Simulation summary

InBr [Cmcm] / hybrid DFT (HSE06) / calculated band gap 1.5 eV [lab value: band gap = 2.13 eV (an indirect exciton gap, at 2 K, by wavelength-modulated absorption, on a single crystal)]
K3PdH5 [P4/mbm] / DFT-PBE / calculated band gap 3.0 eV